{"compound": "alpha-molybdenum disilicide", "method": "vdW-DF-cx", "remark": "doubtful: it includes the strain energy of another functional's geometry", "formation energy per atom [eV per atom]": -0.54, "observed": "formation enthalpy -132 kJ/mol (298 K, Knudsen effusion)"}
{"compound": "Cs2CdHgF6", "space_group": "Fm-3m", "method": "PBE", "formation energy per atom [eV per atom]": -2.22}